Calculated properties

crystal; space group; case; theory; remark; result; experimental value
Pt2GeSi; Pmn21; Al_Ge, site fraction 1/8; PET-OMAD-S (machine-learned potential); -; energy of substitution -1.0 eV; -
Mo2SSe2Te; P3m1; neutral S_Te, 24-atom supercell; rev-vdW-DF2; -; "calculated max. energy gap near EF 0.538 eV; calculated energy of the lowest unoccupied state relative to the highest occupied state 0.538 eV"; -
NiAg3; Pm-3m; -; WC; doubtful; density of electronic states g(E) within roughly 0.2 eV on either side of the Fermi level 0.565 states/eV per atom; -
Pt4GeSi3; Pm; Sb substituting for Si (site 2 of 3), 1 in 12; DFT (PBEsol); -; energy of substitution 1.3 eV; -
WMoTe4; P-6m2; neutral V_Te (next to 3 Mo), vs. pure elements, 24 atoms/cell; DFT-LDA; doubtful: it includes the strain energy of another functional's geometry; formation energy 3.2 eV; -
Pt2Se3Te; P-3m1; neutral Se vacancy (site 2 of 3), 36-atom cell; PBE+D3(BJ); -; "average nearest-neighbor outward relaxation at the defect site -0.009 Å; maximum host-atom displacement 0.134 Å"; -
NbWS4; P-6m2; Bi_Nb, site fraction 1/4; GFN1-xTB (tight binding); doubtful: it relaxed to a cell whose proportions differ from the given one's by over 8%; density of electronic states g(E) within roughly 0.4 eV on either side of the Fermi level 0.391 states/eV per atom; -
InSbSe3; R3m; two-dimensional crystal, layer number N = 1; PET-MAD-S 1.6+D3(BJ) (machine-learned potential); -; E_form -0.4 eV atom⁻¹; -
Pb2SSe; P4/nmm; (100) surface plane, 6.4 Å thick; hybrid DFT (HSE06); -; calculated minimum direct band gap 1.483 eV; bulk PbS0.5Se0.5 (alloy, Fm-3m): band gap = 0.33 eV (300 K)
InGa3Al2As6; Pm; -; DFT (r2SCAN); -; "hole effective mass (harmonic mean over directions) 0.163 m_0; mixing enthalpy with respect to Pm In2AlAs3 and Pm Ga2AlAs3 11.15 meV per atom"; -
AlCu; R-3m; (11-20) surface, 4.2 Å film; EAM (force field); -; surface energy 1.5 J m⁻²; -
NaN3; C2/m; (100) surface plane, 14.8 Å thick; DFT (PBEsol); -; conduction band minimum below the vacuum level 1.5 eV; -
scheelite-type AgReO4; -; (001) surface plane, 5.8 Å thick; DFT (r2SCAN); -; "average nearest-neighbour interatomic distance 1.861 Å; slab thickness between the outermost nuclei 4.957 Å; minimum atomic pair distance r_min 1.731 Å"; -
AgCl; P63mc; (10-10) surface plane, 10.9 Å thick; RPBE+D3; -; conduction band minimum below the vacuum level 4.7 eV; AgCl (Fm-3m): electron affinity = 3 eV
MnCuInAl; P4mm; -; DFT (PBE); -; "density of electronic states g(E) within roughly 0.2 eV on either side of the Fermi level 0.429 states/eV per atom; average Fermi velocity 4.300 10⁵ m/s; spin polarization near the Fermi level -5.66 %; maximum local spin moment 2.733 μB"; -
Ru3Rh2NiAl6; C2/m; -; DFT (PBE); -; "length of lattice vector a 7.310 Å; b-axis lattice constant 12.65 Å; c 4.213 Å"; -
Mn4N; Pm-3m; O_N, O doping level: 25%; DFT (PBEsol); doubtful; "length of lattice vector a 3.689 Å; ⟨d⟩ from the doped site to its 6 NNs 1.857 Å; atomic volume change ΔΩ/Ω0 0.287 %"; -
Ba2AlTaO6; Fm-3m; neutral V_Ta, 40-atom supercell; DFT (PBEsol); -; "total spin magnetic moment of the cell 5 μB; maximum local spin moment 0.414 μB"; -
Si2GeN4; P21/m; -; DFT-LDA; -; minimum atomic pair distance r_min 1.724 Å; -
corundum-type Rh2O3; -; (0001) surface plane, 4.7 Å thick; DFT-LDA; -; surface energy 1.8 J m⁻²; -
Ir2NiSi6; C2/m; neutral V_Ni, 36-atom supercell; DFT (r2SCAN); -; density of electronic states g(E) within roughly 0.4 eV on either side of the Fermi level 0.264 states/eV per atom; -
GaAl2N3; P3m1; -; HSE03; -; "calculated max. energy gap near EF 4.029 eV; calculated energy of the lowest unoccupied state relative to the highest occupied state 4.029 eV"; GaAl2N3 (alloy, P63mc): band gap = 4.87 eV (film, optical transmittance and reflectance)
TiP2S6; Fdd2; -; DFT (PBE); -; "calculated max. energy gap near EF 1.432 eV; calculated energy of the lowest unoccupied state relative to the highest occupied state 1.432 eV"; -
ZrTiO4; P21; Bi_Ti, site fraction 1/4; LAK; -; "total spin magnetic moment of the cell 0.994 μB; maximum local spin moment 0.166 μB"; -